## Cu2VZrGe4 (No. 99)
r2SCAN results
density of states within about 0.2 eV of the Fermi level: 0.243 states/eV per atom
shear modulus (Hill average): 83.24 GPa
Young's modulus (Hill average): 206.7 GPa
elastic constant C11: 234.3 GPa
elastic constant C12: 87.99 GPa
elastic constant C13: 89.46 GPa

## C10H2Cl2O2S2 (No. 14), at a pressure of 2 GPa
PET-OMat-S+D3(BJ) (machine-learned potential) results
volume: 12 Å³ per atom
measured: C10H2Cl2O2S2 (P21/c) at ambient pressure: volume 14.55 Å³/atom (100 K, diffraction)

## C22Cl14 (No. 12)
r2SCAN+D3(BJ) results
formation energy: 0.0 eV per atom

## MgZn5O6 (C222), -0.8% biaxial strain in the (010) plane
r2SCAN results
longest distance from O to its first shell of neighbours: 1.977 Å
strain normal to the (010) plane: 1.211 %

## Rb2K2AuBr2Cl (P2/m)
BEEF-vdW results
formation energy: -1.6 eV per atom

## NiAg4 (I4/mmm)
EAM (force field) results
remark: without LO-TO splitting
highest zone-center phonon frequency: 204 cm⁻¹

## Ag3Co3W2 (No. 38)
PET-OMat-S (machine-learned potential) results
volume: 15 Å³ per atom

## C2H5N11O2 (P-1), at 4.5 GPa
LDA results
calculated smallest direct gap: 1.625 eV

## SnH3Cl (No. 36), at a pressure of 1 GPa
HSE06+D3 results
lattice constant a: 7.499 Å
lattice constant b: 5.492 Å
lattice constant c: 8.223 Å
density: 3.083 g/cm³
mean distance to the nearest neighbour: 1.854 Å
mean distance from the Sn site to its 3 nearest neighbours: 1.684 Å

## Co4MgIn3 (P4/mmm)
r2SCAN results
elastic constant C33: 218.5 GPa
elastic constant C44: 97.11 GPa
Poisson's ratio (Hill average): 0.262
longitudinal speed of sound in a polycrystal: 5.286 km/s
transverse speed of sound in a polycrystal: 3.003 km/s
elastic Debye temperature: 408.9 K

## NiTe2 (No. 166)
RPA@r2SCAN results
formation energy: -0.2 eV per atom
measured: NiTe2 (P-3m1): formation enthalpy -21 kcal/mol (298 K)

## ZnPb5Se3Te3 (No. 156)
PBEsol results
volume: 29 Å³ per atom

## Rh3RuZr2Hf2 (No. 1)
HSE06 results
density of states within about 0.4 eV of the Fermi level: 0.332 states/eV per atom

## NS2 (No. 2), at a pressure of 4.5 GPa
DD-r2SCANH results
calculated smallest direct gap: 2.246 eV

## La4NiPdN4 (Cmmm)
PBEsol results
density of states within about 0.2 eV of the Fermi level: 0.215 states/eV per atom

## Sr5PbTe6 (P-31m)
MS2 results
volume: 37 Å³ per atom

## Ir6CrTi (No. 187)
rev-vdW-DF2+SOC results
density of states within about 0.2 eV of the Fermi level: 0.553 states/eV per atom

## Sr2AlNbO6 (Fm-3m), -1.5% biaxial strain in the (001) plane
AM05 results
remark: doubtful
hole mass (harmonic mean over directions): 1.141 m_e

## X2 phase Y2SiO5, biaxially strained by +2% in the (001) plane
r2SCANh results
calculated smallest direct gap: 6.122 eV
measured: unstrained Y2SiO5 (C2/c): optical gap 6.69 eV (8 K)

## BaBiF6 (C2/m)
PET-MAD-S 1.6 (machine-learned potential) results
remark: doubtful: it includes the strain energy of another functional's geometry
formation energy: -3.0 eV per atom

## CuBSSe (No. 9), at a pressure of 4 GPa
r2SCAN results
volume: 15 Å³ per atom

## RuO4 (C2/c), -3% biaxial strain in the (100) plane
evGW0@r2SCAN results
calculated band gap: 5.0 eV

## KHCl2 (No. 11)
r2SCAN+rVV10 results
formation energy: -1.4 eV per atom

## La2Cu2PbSn (P-6m2), +1.6% biaxial strain in the (0001) plane
r2SCAN+D3(BJ) results
calculated band gap: 0.0 eV